First-principles data

Mo7 Ta1 (space group P4/mmm) | r2SCAN | cell volume per atom: 15.9 Å3/atom
Cd1 Nb1 Pt2 (space group P4/mmm) | r2SCAN+rVV10 | N(E) within ~0.2 eV of E_F: 0.377 states/eV per atom | mean magnitude of the group velocity on the Fermi surface: 6.588 10⁵ m/s
pyrite-type GeN2 (space group Pa-3), at 10 GPa | PBEsol (remark: without LO-TO splitting) | highest-frequency Γ mode without LO–TO splitting: 1030 cm⁻¹
Hf3 N1 Sc1 (space group Cmcm) | r2SCAN | cell volume per atom: 18.5 Å3/atom
wurtzite indium arsenide (space group P6₃mc), (0001) in-plane biaxial strain of -4.5% | PBEsol | cell volume per atom: 26.5 Å3/atom [measured: unstrained InAs (F-43m): volume 27.79 Å³/atom (diffraction)]
Cu1 Ta1 Zn2 (space group P4mm) | r2SCAN | computed band gap E_g: 0.00 eV
Pd1 Pt1 W1 (space group Cmcm) | PBEsol+DMFT | highest long-lived on-site d-electron moment in the paramagnetic (PM) phase: 0.023 Bohr magnetons | maximum instantaneous local moment of a d shell: 0.801 Bohr magnetons | quasiparticle mass renormalisation: 1.013
Pd1 Sb1 Sr1 (space group Cmcm) | PBEsol | cell volume per atom: 26.6 Å3/atom
Cu2 Se2 Sr1 (space group I4/mmm), cell parameters taken from SrCu₂S₂ | PBEsol0 | computed band gap E_g: 2.02 eV
Co1 N1 Pd1 Pt2 (space group P4/mmm), cell parameters taken from CoPdNi₂N | OFR2 | net magnetic moment μ: 0.35 μB/atom
MoPb2 (space group I4/mcm) | HSE06 | N(E) within ~0.4 eV of E_F: 0.344 states/eV per atom | Voigt–Reuss–Hill shear modulus: 76.42 GPa | VRH Young's modulus: 186.5 GPa | single-crystal elastic constant C11: 208.2 GPa | single-crystal elastic constant C12: 44.69 GPa | single-crystal elastic constant C13: 65.03 GPa
Si1 Y2 Zn1 (space group Amm2) | HSE06 (remark: without LO-TO splitting) | highest-frequency Γ mode without LO–TO splitting: 282 cm⁻¹